DFT results

Compound, Space group, Case, Theory, Remark, Result, experiment
MgFeF₄, C2/c, "F-site Cl (Cl_F) (next to 1 Fe and 2 Mg), 1/16 substitution", AM05, doubtful: it includes the strain energy of another functional's geometry, energy of substitution 2.66 eV, -
Ca₄Ta₄SO₁₃, Pmm2, dopant pair: middle, vdW-DF3-opt2, doubtful: it includes the strain energy of another functional's geometry, energy change ΔE on forming the pair from isolated defects -2.085 eV, -
HfZrAl₄, F4̄3m, "Zr-site Nb (Nb_Zr), 1/4 substitution", DFT-LDA, -, density of states within about 0.4 eV of the Fermi energy 0.415 states/eV per atom, -
K₂NaCdF₆, I4/m, "neutral F vacancy (V_F) (2-fold site), 30 atoms per supercell", HSE06 hybrid DFT, "doubtful: the average over energy may be far from the value at the Fermi level itself, and can even change the other way", density of states within about 0.4 eV of the Fermi energy 0.433 states/eV per atom, -
Mn2AlSi, P4/mmm, "Ga substituting for Si, 1 in 8", PET-OMat-S (machine-learned potential), -, energy of substitution 0.89 eV, -
NaNiF₃ (sodium nickel trifluoride), Cmcm, "neutral F vacancy (V_F) (site 1 of 2), 30 atoms per supercell", HSEsol, not the ground state; doubtful, computed largest energy gap near the Fermi level 2.393 eV, -
HfZrO4, I41/amd, -, HSE06 hybrid DFT, -, a-axis lattice constant 5.049 Å; c-axis lattice parameter 10.10 Å; density 8.612 g/cm^3; mean nearest-neighbor separation 2.182 Å; shortest interatomic contact 2.179 Å, -
NbTeI₃, P2/c, "two-dimensional structure, 2-layer slab", HSE06+D3(BJ), -, ionization potential (IP) 5.61 eV, -
orthorhombic zinc tin nitride, Pna2₁, -, DFT (PBEsol), -, volume per atom 13.4 Å3/atom, -
Sr₂MgAu₃Al₄, C222, "Al-site Si (Si_Al) (site 1 of 3), 1/12 substitution", HSE06 hybrid DFT, -, energy of substitution 0.48 eV, -
B20 ruthenium monosilicide, -, "Ru-site Ca (Ca_Ru), 1/16 substitution", HISS, -, computed largest energy gap near the Fermi level 0.779 eV; computed occupied-unoccupied gap 0.779 eV, undoped RuSi (P213): band gap 0.26 eV (electrical transport)
EuBi₂O₄Br, P4/mmm, "Eu-site Ti (Ti_Eu), 1/4 substitution", r2SCAN meta-GGA, -, density of states within about 0.4 eV of the Fermi energy 0.155 states/eV per atom; degree of spin polarisation around E_F 90.79 %; M_tot per cell 18.98 μB; largest local magnetic moment (spin contribution) 6.291 μB, -
Pt2CuGa, I4/mmm, "neutral Pt vacancy, 32-atom cell, from the pure elements", DFT (PBEsol), -, formation enthalpy 1.55 eV, -
ZrAu₂Al₂ (100), P4/nmm, 4.1 Å thick, r2SCAN+SOC, -, density of states within about 0.2 eV of the Fermi energy 0.685 states/eV per atom, -
La3Co2In4, P3, "neutral La-on-Co antisite (6-fold site), 27-atom cell, from the pure elements", HSE06 hybrid DFT, doubtful: it includes the strain energy of another functional's geometry, formation enthalpy 0.65 eV, -
Zr₅S₂ (001), C2/c, 6.4 Å thick, r2SCAN meta-GGA, -, surface energy σ 1.62 J/m2, -